Calculated properties

- ordered Li4Si0.5Ge0.5O4 (Amm2), uniaxial strain ε = +1% along [010]: rigid-ion Morse (force field) energy relative to the unstrained cell 0.357 meV/atom, uniaxial stress, positive in tension 1.211 GPa
- ordered Zr0.5Ti0.5Si (Cmmm): PBEsol (remark: doubtful) mean Fermi velocity 4.067 10⁵ m/s
- Ga3AlN4 (Amm2): PBEsol hole mass (harmonic mean over directions) 0.435 m_e
- ordered Mg0.5Zn0.5Sn0.5Ge0.5O3 (R3), at a pressure of 2 GPa: PBEsol calculated smallest direct gap 2.556 eV
- CuPt-ordered InP0.5As0.5 (R3m), uniaxial strain ε = +0.5% along [0001]: PBEsol lowest optical phonon at the zone centre (negative if imaginary) 46.88 cm⁻¹
- CdI2, sheet, +1% biaxial strain in its plane: PBEsol mean electron effective mass 0.46 electron masses
- ordered Ta0.5Nb0.5N (P2/m), at a pressure of 6 GPa: PET-OMAD-S (machine-learned potential) volume 10.3 Å³ per atom
- chromium arsenate (Cmcm): PBEsol (remark: not the ground state) calculated band gap 0.16 eV
- gamma-copper(I) bromide: PBEsol volume 21.8 Å³ per atom [measured: volume = 23.09 Å³/atom (diffraction)]
- HfO6SnZr (P3m1), at a pressure of 15 GPa: HSE06 calculated band gap 4.51 eV
- Fe2PS5 (Imma): PBEsol volume 17.0 Å³ per atom
- half-Heusler lithium zinc phosphide, biaxially strained by -2% in the (001) plane: PBEsol lowest optical phonon at the zone centre (negative if imaginary) 239.1 cm⁻¹, mean electronic relative permittivity 9.889, long-wavelength refractive index (mean over directions) 3.145
- potassium yttrium tetrafluoride (R-3m): PET-MAD-S 1.6 (machine-learned potential) formation energy -4.03 eV per atom
- F3HgNi (Pm-3m): MACE-MPA-0 (machine-learned potential) longitudinal speed of sound in a polycrystal 4.481 km/s, transverse speed of sound in a polycrystal 2.192 km/s, elastic Debye temperature 307.9 K
- ordered GaP0.5Sb0.5 (P-4m2): PBEsol volume 24.1 Å³ per atom
- Li2MoO6Ti (P4/mmm): PBE lowest optical phonon at the zone centre (negative if imaginary) -317.3 cm⁻¹